Simulation summary

In the lab, MnGa2Se4 (I-4) shows an ordered moment of 4.8 μB (for Mn, neutron powder diffraction at 4.2 and 3 K). Within WC, MnGa2Se4 (space group I-4) is found to have a largest spin moment on one atom of 4.055 μB.

Within r2SCAN+D3(BJ), CaMnAs (space group P4/nmm, #129) (lattice fixed to that of BaMnAs) (remark: doubtful: it relaxed to a cell whose proportions differ from the given one's by over 8%; without LO-TO splitting) is found to have a highest zone-center phonon frequency of 203 cm-1.

Within r²SCAN, ordered Mg₀.₅Zn₀.₅PbTe₂ (space group R3m, #160) is found to have a density of 5.548 g/cm³, a mean distance to the nearest neighbour of 2.850 Å, a lattice constant a of 4.492 Å, a lattice constant c of 52.13 Å and a mean distance from the Pb site to its 4 nearest neighbours of 3.155 Å.

Within r²SCAN, GeSi₅ (space group Imm2, #44) (-2.25% [010] uniaxial strain) (remark: without LO-TO splitting) is found to have a highest zone-center phonon frequency of 520 cm-1.

Within SevenNet-l3i5 (machine-learned potential), CdLa3O (space group Pm-3m) is found to have a longitudinal speed of sound in a polycrystal of 3.541 km/s, a transverse speed of sound in a polycrystal of 1.649 km/s and an elastic Debye temperature of 183.6 K.

Within MACE-MPA-0 (machine-learned potential), SrRhP (space group P-6m2) (remark: without LO-TO splitting) is found to have a highest zone-center phonon frequency of 288 cm-1.

Within PET-MAD-S 1.6 (machine-learned potential), SrPt₃In₂ (space group P6/mmm, #191) is found to have a shear modulus (Hill average) of 52.31 GPa, a Young's modulus (Hill average) of 135.7 GPa, an elastic constant C11 of 161.2 GPa, an elastic constant C12 of 62.35 GPa, an elastic constant C13 of 85.48 GPa and an elastic constant C33 of 241.4 GPa.

Li₂CdIn (space group F-43m, #216) was studied in WC, where its density of states within about 0.2 eV of the Fermi level equals 0.261 states/eV per atom and its mean Fermi velocity equals 10.73 10⁵ m/s.

PtAu3 (space group C2/m) was studied in r2SCAN+SOC, where its volume equals 16.8 Å³/atom.

Within MS-B86bl, ZrTiAu (space group I4mm) is found to have a formation energy of -0.46 eV/atom.

Within PBEsol, In₃Sn₂PbSb₃ (space group R3, #146) is found to have a formation energy of -0.01 eV/atom.

Within r2SCAN+rVV10, Nb₂RuNi (space group P4/mmm, #123) (lattice fixed to that of W₂RuNi) is found to have a calculated band gap of 0.00 eV.

Within HSE06, Bi5SbWO12 (space group P1) (+4.5% biaxial strain in the (010) plane) is found to have a calculated smallest direct gap of 3.550 eV.

ScMnCo4 (space group F-43m) was studied in r²SCAN, where its volume equals 12.9 Å³/atom.

ordered K₀.₅Na₀.₅CuSe (space group P-3m1, #164) was studied in r2SCAN+D4, where its calculated band gap equals 0.51 eV.

AgCd₂AlTe₄ (space group I-42m, #121) (under biaxial strain of -1.5% in the (001) plane) was studied in PET-OMAD-S (machine-learned potential), where its lowest optical phonon at the zone centre (negative if imaginary) equals 38.19 cm⁻¹.